We ran rSCAN on Au5Ba [P6/mmm, hexagonal] (+1.5% [1-100] uniaxial strain) (remark: doubtful: the k-mesh, or the interpolation on it, may be too coarse) and found that its D(E) averaged from about 0.2 eV below to about 0.2 eV above E_F is 0.445 states/eV per atom. We ran MEAM (force field) on L10 PdCo ((001) biaxial strain, ε = +1%) and found that its E_strain is 4.634 meV atom⁻¹ and its average of the two in-plane principal stresses (tension taken as positive) is 5.679 GPa. When PbCdSe2 [P-6m2, hexagonal] (same cell size and shape as CdSnSe2) is calculated with DFT (LDA), the theoretical VBM–CBM gap is 0.00 eV. We ran DFT (r2SCAN) on a sheet of ZrSn2S3Se3 and found that its orientationally averaged effective hole mass (harmonic average) is 0.272 m_0. When CdH2O2 [P-3m1] is calculated with DFT (LDA), the orientationally averaged effective hole mass (harmonic average) is 1.027 m_0, the Voigt–Reuss–Hill shear modulus is 27.65 GPa, the VRH Young's modulus is 72.66 GPa, the C11 is 132.4 GPa and the C12 is 68.22 GPa. When InGa2BN4 [Cm] is calculated with PBE+D3(BJ), the conduction-band effective mass is 0.19 m_0. Experiment gives LiNbO3 (hexagonal, R3c) a formation enthalpy of -1365.2 kJ/mol (298 K). We ran SevenNet-l3i5+D3(BJ) (machine-learned potential) on ilmenite-type LiNbO3 [R-3] and found that its formation enthalpy is -2.49 eV atom⁻¹. When SnGe [F222] is calculated with DFT-PBEsol, the V/N is 22.7 Å3/atom. When In2AlScO6 [R3, rhombohedral] ((10-10) biaxial strain, ε = +1.2%) is calculated with DFT (r2SCAN), the theoretical minimum direct band gap is 3.142 eV. When Sc4InN5 [C2/m] is calculated with DFT-PBEsol, the formation enthalpy is -1.63 eV atom⁻¹. When ZnEuAs [P213, cubic] is calculated with PBE+U, the max. atomic spin moment m_s is 6.790 Bohr magnetons. We ran DFT (LDA) on WTaN2 [P4/mmm, tetragonal] (remark: doubtful) and found that its mean Fermi velocity ⟨v_F⟩ is 6.484 10⁵ m/s. We ran DFT-PBEsol on cubic WLiO3 [Pm-3m, cubic] (remark: doubtful) and found that its D(E) averaged from about 0.2 eV below to about 0.2 eV above E_F is 0.194 states/eV per atom. In experiments on unstrained NiZn (P4/mmm), the volume is 12.19 Å³/atom (diffraction). When L10 NiZn [P4/mmm] (-1% uniaxial strain along [110]) is calculated with WC, the V/N is 11.5 Å3/atom. Experiment gives SrSnO3 (Pnma) at ambient pressure a volume of 13.07 Å³/atom (diffraction). When orthorhombic strontium stannate [Pnma, orthorhombic] (pressurized to 2.5 GPa) is calculated with DFT (r2SCAN), the V/N is 13.1 Å3/atom. We ran DFT (LDA) on a 2D sheet of SnSSe and found that its average nearest-neighbor distance is 2.596 Å, its thickness d from the bottommost to the topmost atom is 3.204 Å, its a-axis length is 3.693 Å, its lattice constant b is 6.385 Å and its mean distance between the tin site and the 6 closest atoms is 2.621 Å. When FeBiO2F2 [C2/c, monoclinic] is calculated with PBE+U, the magnetic moment per atom is 0.00 μ_B/atom. We ran DFT (LDA) on GaAl3N4 [Cc] and found that its orientationally averaged effective hole mass (harmonic average) is 0.597 m_0. We ran GW (G₀W₀@PBE) on Sn3S2Se4 [C2/m, monoclinic] and found that its theoretical VBM–CBM gap is 1.12 eV. When SnHfSr2O6 [I4/m, tetragonal] is calculated with DFT-PBE (remark: doubtful), the orientationally averaged effective hole mass (harmonic average) is 2.330 m_0. When Sn2SiGe3 [P3m1, trigonal] is calculated with DFT (LDA) (remark: doubtful: it includes the strain energy of another functional's geometry), the formation enthalpy is 0.10 eV atom⁻¹. We ran WC on BiSbSe3 [Cc, monoclinic] ((100) biaxial strain, ε = -2%) and found that its E_strain is 5.556 meV atom⁻¹ and its average of the two in-plane principal stresses (tension taken as positive) is -1.712 GPa. When ordered WS1.5Se0.5 [Pm, monoclinic] is calculated with PBE+D3(BJ), the V/N is 18.0 Å3/atom. We ran DFT-PBEsol on PbSb2O6-type strontium metaantimonate (ε = -3% along [0001], all other strain components zero) and found that its average nearest-neighbor distance is 2.057 Å, its min. O–1NN distance is 2.001 Å and its maximum distance from O to its first-shell neighbors is 2.001 Å.